{"formula": "cubic SrTiO3", "sg": "#221", "case": "+4.5% biaxial strain in the (001) plane", "xc": "r²SCAN+rVV10", "energy relative to the unstrained cell [meV/atom]": 51.85, "mean in-plane stress, positive in tension [GPa]": 14.50}
{"formula": "Ta3AlC2", "sg": "P63/mmc", "xc": "SevenNet-l3i5 (machine-learned potential)", "volume [Å³ per atom]": 13.4, "measured": "volume = 13.18 Å³/atom (293 K, diffraction)"}
{"formula": "Al5P2As3", "sg": "R3m", "xc": "PBE+D3", "remark": "without LO-TO splitting", "top optical phonon [cm⁻¹]": 454}
{"formula": "PbSn4Te5", "sg": "#139", "case": "+2% uniaxial strain along [100]", "xc": "PBE", "volume [Å³ per atom]": 34.3}
{"formula": "rock salt CaS", "sg": "#225", "xc": "PBE+D3", "volume [Å³ per atom]": 22.9, "measured": "volume = 23.03 Å³/atom (diffraction)"}
{"formula": "RuPtInSb", "sg": "#8", "case": "+2.4% biaxial strain in the (001) plane", "xc": "r2SCAN", "volume [Å³ per atom]": 19.9}
{"formula": "B5P3As2", "sg": "#160", "xc": "GFN1-xTB (tight binding)", "mean electron mass [electron masses]": 0.44}
{"formula": "NbSnSe2Te2", "sg": "#10", "case": "-3% biaxial strain in the (001) plane", "xc": "r2SCAN", "density of states within about 0.2 eV of the Fermi level [states/eV per atom]": 0.387}
{"formula": "Ba2V2O7", "sg": "#63", "xc": "PBE+U", "energy of formation [eV per atom]": -2.77}
{"formula": "Ge2Ga2Te5", "sg": "#164", "xc": "rev-vdW-DF2", "density of states within about 0.2 eV of the Fermi level [states/eV per atom]": 0.385}
{"formula": "KMgAs", "sg": "#129", "case": "+3% biaxial strain in the (100) plane", "xc": "PET-OMAD-S (machine-learned potential)", "volume [Å³ per atom]": 27.7}
{"formula": "pyrochlore Lu2Zr2O7", "xc": "PBEsol", "hole mass (harmonic mean over directions) [m_e]": 1.216, "shear modulus (Hill average) [GPa]": 91.66, "Young's modulus (Hill average) [GPa]": 234.9, "elastic constant C11 [GPa]": 320.3, "elastic constant C12 [GPa]": 108.4}
{"formula": "Sn3Si5", "sg": "#215", "xc": "PBEsol", "theoretical band gap [eV]": 0.43}
{"formula": "Al4SbPAs2", "sg": "#6", "xc": "r2SCAN", "lowest optical phonon at the zone centre (negative if imaginary) [cm⁻¹]": 62.93}
{"formula": "CoPtPdZn", "sg": "#25", "case": "-2% biaxial strain in the (100) plane", "xc": "PBEsol", "net moment [μB per atom]": 0.57}
{"formula": "Y2ScInN4", "sg": "#160", "case": "-1.5% biaxial strain in the (0001) plane", "xc": "PBEsol", "lattice constant a [Å]": 3.302, "lattice constant c [Å]": 32.50, "density [g/cm³]": 6.389, "mean distance to the nearest neighbour [Å]": 2.318, "shortest distance from In to its first shell of neighbours [Å]": 2.321, "longest distance from In to its first shell of neighbours [Å]": 2.348}
{"formula": "LiSb2", "sg": "#63", "xc": "PBEsol", "energy of formation [eV per atom]": -0.21}
{"formula": "rock salt RbCl", "case": "+3% biaxial strain in the (001) plane", "xc": "PBEsol", "static permittivity": 6.3, "measured": "unstrained RbCl (Fm-3m): static permittivity = 5 (at 2 MHz)"}
{"formula": "InGa2N3", "sg": "#119", "case": "+2% biaxial strain in the (001) plane", "xc": "HSE06@PBE", "theoretical smallest direct gap [eV]": 1.747}
{"formula": "LiSbS3", "sg": "R3c", "xc": "r2SCAN", "remark": "doubtful: it includes the strain energy of another functional's geometry", "energy of formation [eV per atom]": -0.47}
{"formula": "Cu2ZnSnO4", "sg": "#164", "xc": "MACE-MPA-0 (machine-learned potential)", "shear modulus (Hill average) [GPa]": 30.50, "Young's modulus (Hill average) [GPa]": 83.99, "elastic constant C11 [GPa]": 141.7, "elastic constant C12 [GPa]": 73.71, "elastic constant C13 [GPa]": 91.03, "elastic constant C33 [GPa]": 293.9}
{"formula": "S", "sg": "P3221", "xc": "PET-OMat-S (machine-learned potential)", "lowest optical phonon at the zone centre (negative if imaginary) [cm⁻¹]": 26.68}
{"formula": "YScSi2O7", "sg": "#5", "case": "-2% biaxial strain in the (001) plane", "xc": "PBE", "volume [Å³ per atom]": 12.2}
{"formula": "Hf2Ta3WC6", "sg": "#5", "case": "+1% uniaxial strain along [100]", "xc": "SevenNet-l3i5 (machine-learned potential)", "volume [Å³ per atom]": 11.6}
{"formula": "Th2CoN3", "sg": "#71", "xc": "r2SCAN", "density of states within about 0.4 eV of the Fermi level [states/eV per atom]": 0.317}
{"formula": "Ag2CuSn", "sg": "#25", "case": "+1% uniaxial strain along [001]", "xc": "r2SCAN", "volume [Å³ per atom]": 17.4}
{"formula": "CrO3", "sg": "#40", "case": "-0.75% uniaxial strain along [001]", "xc": "HSE06", "remark": "doubtful: the step to a band edge, which was taken from another method's bands, may not hold here", "theoretical smallest direct gap [eV]": 3.330, "measured": "unstrained CrO3 (Ama2): optical gap = 2.0 eV (crystalline)"}
{"formula": "MoVS4", "sg": "#187", "xc": "rev-vdW-DF2", "volume [Å³ per atom]": 17.4}
{"formula": "Sr2ZrNbO6", "sg": "#123", "xc": "PBE", "elastic constant C33 [GPa]": 325.5, "elastic constant C44 [GPa]": 62.18}
{"formula": "MgCdZn2Te4", "sg": "#8", "case": "+0.75% biaxial strain in the (001) plane", "xc": "PBEsol", "theoretical band gap [eV]": 1.22}
{"formula": "GaN", "xc": "GW (G0W0 from PBE)", "theoretical band gap [eV]": 2.54, "measured": "band gap = 3.42 eV (wurtzite)"}
{"formula": "Pd3AgAuIn", "sg": "P3m1", "xc": "LDA", "volume [Å³ per atom]": 15.6}